Computed values

chalcopyrite ZnGeAs2 [I-42d], on the r2SCAN structure by B3LYP → calculated Eg 1.2 eV; vs measured: band gap = 1.16 eV (chalcopyrite)
orthorhombic perovskite NdGaO3 by r²SCAN0 (remark: the highest of several in any direction) → LO(Γ) frequency 681 1/cm
Ba2B6O9(OH)4 [P2_1, no. 4] by r²SCANh → calculated minimum direct energy gap 6.98 eV
InSb2Se4Br [C2/m, no. 12] by r²SCAN → lattice parameter along the a axis 21.316 Å, c lattice constant 12.337 Å, ∠(a, c) 119.43 deg; vs measured: a = 20.772, b = 4.002, c = 11.939 Å (293 K, X-ray diffraction, on the paper's own axes)